1. ordered Cd3SnS2Te1.5Se0.5 (Fmm2, orthorhombic): PBEsol volume 23.7 Å³ per atom
2. ordered AlP0.625As0.375 (Pm, monoclinic): HSE06 volume 21.4 Å³ per atom
3. ordered Mg0.4Cd0.4Hg0.2Se0.2Te0.8 (C2, monoclinic): PBEsol+D3 volume 31.8 Å³ per atom
4. CoTe2 (cobalt ditelluride) (C2/m, monoclinic): r²SCAN+rVV10 volume 21.6 Å³ per atom [experiment: CoTe2 (Pnnm): volume = 21.60 Å³/atom (diffraction)]
5. Zn2In3 (P4/mbm, tetragonal): LDA volume 20.5 Å³ per atom
6. Sb2SSeI2 (Pm): rVV10 volume 34.2 Å³ per atom
7. LaRuGe (P4/nmm, tetragonal): r2SCAN volume 22.2 Å³ per atom
8. KAg2VO4 (I-42m, tetragonal): PBEsol volume 14.8 Å³ per atom
9. Ba2CaLa3Ge3Sn3 (C2): r2SCAN volume 31.4 Å³ per atom
10. InClBr2 (P1, triclinic): rVV10 volume 30.2 Å³ per atom
11. V5Ru (Cmmm): PBEsol volume 13.0 Å³ per atom
12. Y4SbP2Bi (P4/mmm): PBEsol volume 25.8 Å³ per atom
13. Sr2LaTe3 (P-3m1, trigonal): r2SCAN volume 36.2 Å³ per atom
14. LaTl2BiSe4 (P2/m, monoclinic): PBEsol volume 29.9 Å³ per atom
15. ordered Ba0.5Sr0.5Nb2O6 (P2/m, monoclinic): SevenNet-0 (machine-learned potential) volume 14.3 Å³ per atom
16. GeTe2 (germanium ditelluride) (P41212, tetragonal): HSE06 volume 35.2 Å³ per atom
17. ZrTeS4 (P2/m, monoclinic): HSE06+D3 volume 24.1 Å³ per atom
18. Na2Cu2ZrS4 (C2/m): MACE-MPA-0 (machine-learned potential) volume 19.0 Å³ per atom
19. ordered Na0.5Li0.5AlSe2 (I-4, tetragonal): rSCAN volume 25.0 Å³ per atom
20. Ti3Zn2O (P4132): PET-MAD-S 1.6 (machine-learned potential) volume 13.0 Å³ per atom
21. NbRh (P2/m): r2SCAN volume 15.7 Å³ per atom [experiment: NbRh (P4/mmm): volume = 15.38 Å³/atom (diffraction)]
22. Sc3Rh2In3 (P-62m, hexagonal): PET-OMat-S (machine-learned potential) volume 20.1 Å³ per atom
23. VWSn (I4/mmm, tetragonal): PBEsol volume 17.6 Å³ per atom
24. zinc-blende aluminum phosphide: optB88-vdW volume 21.2 Å³ per atom
25. Co2Cu5 (C2/m, monoclinic): EAM (force field) volume 11.6 Å³ per atom
26. LuCuZnAs2 (P3m1): SevenNet-0 (machine-learned potential) volume 19.3 Å³ per atom
27. TaMoN (Cm): r²SCAN+D3(BJ) volume 12.5 Å³ per atom [experiment: TaMoN (P4/nmm): volume = 12.34 Å³/atom (diffraction)]
28. SrNiAl2 (Cmcm, orthorhombic): PET-OMat-S (machine-learned potential) volume 20.8 Å³ per atom
29. Rb4GeO4 (P-1): r2SCAN volume 21.2 Å³ per atom [experiment: Rb4GeO4 (P21/c): volume = 20.65 Å³/atom (diffraction)]
30. Ti4NbN4 (I4/m, tetragonal): PET-OMat-S (machine-learned potential) volume 10.8 Å³ per atom
31. MgCd2S3 (Cmc21, orthorhombic): PET-OMAD-S+D3(BJ) (machine-learned potential) volume 23.3 Å³ per atom
32. ordered Ga0.2Al0.8As0.4Sb0.6 (Cm, monoclinic): r2SCAN volume 26.6 Å³ per atom